Calculated properties

Task: estimate the DFT (PBEsol) result for Hf3Zr2Co2 (C2/m).
Answer: lattice parameter along the a axis 10.87 Å, cell parameter along the b axis 3.227 Å, lattice parameter c 7.988 Å, density ρ 10.82 g/cm3, ⟨dNN⟩ 2.556 Å and angle between the a and c axes of the conventional cell 113.7 deg

Task: estimate the DFT (r2SCAN) result for Nb3GeO6 (P6_322) (+0.8% biaxial strain in the (0001) plane).
Answer: lattice parameter along the a axis 5.126 Å, lattice parameter c 11.74 Å, density ρ 5.561 g/cm3, ⟨dNN⟩ 2.127 Å, minimum distance from O to its nearest neighbors 2.099 Å and longest O–X distance (X = first-shell neighbor) 2.481 Å

Q: What does DFT (PBEsol) give for KMgBiI6 (P312)?
A: The lattice parameter along the a axis is 7.674 Å, the lattice parameter c is 7.583 Å, the density ρ is 4.439 g/cm3 and the ⟨dNN⟩ is 2.992 Å.

Task: estimate the DFT (PBEsol) result for RbPrSe2 (R-3m).
Answer: lattice parameter along the a axis 4.305 Å, lattice parameter c 23.57 Å, density ρ 5.063 g/cm3, ⟨dNN⟩ 3.061 Å, minimum distance from Se to its nearest neighbors 2.938 Å and longest Se–X distance (X = first-shell neighbor) 2.938 Å
In the lab, it shows a = 4.352, c = 23.655 Å (153 K, X-ray diffraction).

Task: estimate the DFT (r2SCAN) result for Ba2Fe2Rh2As3P (C2) (at 4.5 GPa).
Answer: lattice parameter along the a axis 5.558 Å, cell parameter along the b axis 12.46 Å, lattice parameter c 5.558 Å, density ρ 7.319 g/cm3, ⟨dNN⟩ 2.490 Å and average distance from the Fe site to its 4 nearest neighbors 2.331 Å

Task: estimate the DFT (r2SCAN) result for Ti3NbSi2 (Fmm2).
Answer: lattice parameter along the a axis 4.978 Å, cell parameter along the b axis 8.663 Å, lattice parameter c 8.694 Å, density ρ 5.185 g/cm3 and ⟨dNN⟩ 2.581 Å

Task: estimate the DFT (r2SCAN) result for Ca2MgAg4Ga3 (P-4m2).
Answer: lattice parameter along the a axis 4.352 Å, lattice parameter c 11.14 Å, density ρ 5.861 g/cm3 and ⟨dNN⟩ 2.732 Å

Q: What does hybrid DFT (HSE06) give for CdF2 (cadmium difluoride) (Pnma)?
A: The lattice parameter along the a axis is 5.851 Å, the cell parameter along the b axis is 3.630 Å, the lattice parameter c is 7.042 Å, the density ρ is 6.679 g/cm3, the ⟨dNN⟩ is 2.293 Å and the minimum distance from F to its nearest neighbors is 2.292 Å.
In the lab, CdF2 (Fm-3m) shows a density of 6.33 g/cm³ (298 K).

Q: What does DFT (PBEsol) give for Ir3Sn4 (C2/m) (-1.2% uniaxial strain along [100])?
A: The lattice parameter along the a axis is 12.32 Å, the cell parameter along the b axis is 4.198 Å, the lattice parameter c is 5.546 Å, the density ρ is 12.64 g/cm3, the ⟨dNN⟩ is 2.660 Å and the minimum distance from Sn to its nearest neighbors is 2.618 Å.

Task: estimate the DFT (PBEsol) result for TaMnCo2 (P4/mmm) (spins up-up-down).
Answer: lattice parameter along the a axis 3.653 Å, lattice parameter c 3.573 Å, density ρ 12.32 g/cm3 and ⟨dNN⟩ 2.550 Å

Q: What does r²SCAN+rVV10 give for α-SnSe (Pnma) (+1.5% uniaxial strain along [001])?
A: The lattice parameter along the a axis is 11.55 Å, the cell parameter along the b axis is 4.107 Å, the lattice parameter c is 4.641 Å, the density ρ is 5.962 g/cm3, the ⟨dNN⟩ is 2.760 Å and the minimum distance from Se to its nearest neighbors is 2.760 Å.
Experimentally, SnSe (orthorhombic GeSe-type, Pnma) has a = 11.507, b = 4.155, c = 4.447 Å (Pnma setting, powder diffraction, on the paper's own axes). Experimentally, unstrained SnSe (Pnma) has a density of 6.18 g/cm³ (theoretical (fully dense) density).

Task: estimate the DFT (r2SCAN) result for Sc3HfAg4 (P4/mmm).
Answer: lattice parameter along the a axis 3.390 Å, lattice parameter c 13.80 Å, density ρ 7.801 g/cm3 and ⟨dNN⟩ 2.947 Å

Task: estimate the DFT (PBEsol) result for Fe2Mo (P6_3/mmc) (remark: doubtful).
Answer: lattice parameter along the a axis 4.612 Å, lattice parameter c 7.634 Å, density ρ 9.807 g/cm3, ⟨dNN⟩ 2.413 Å, minimum distance from Fe to its nearest neighbors 2.251 Å and longest Fe–X distance (X = first-shell neighbor) 2.361 Å
Experimentally, it has a = 4.745, c = 7.734 Å (powder).

Q: What does hybrid DFT (HSE06) give for SrPb4Se4S (Immm) (-3% biaxial strain in the (100) plane)?
A: The lattice parameter along the a axis is 4.451 Å, the cell parameter along the b axis is 5.955 Å, the lattice parameter c is 21.12 Å, the density ρ is 7.500 g/cm3, the ⟨dNN⟩ is 2.979 Å and the minimum distance from Se to its nearest neighbors is 2.979 Å.

Task: estimate the hybrid DFT (HSE06) result for Pb2SrCaTe4 (P2/m).
Answer: lattice parameter along the a axis 8.006 Å, cell parameter along the b axis 4.622 Å, lattice parameter c 8.039 Å, density ρ 6.228 g/cm3, ⟨dNN⟩ 3.257 Å and angle between the a and c axes of the conventional cell 109.4 deg

Q: What does DFT (r2SCAN) give for Cr6Al2GaB6 (C2/m) (+1% biaxial strain in the (100) plane)?
A: The lattice parameter along the a axis is 6.514 Å, the cell parameter along the b axis is 11.09 Å, the lattice parameter c is 4.166 Å, the density ρ is 5.841 g/cm3, the ⟨dNN⟩ is 2.016 Å and the minimum distance from Al to its nearest neighbors is 2.272 Å.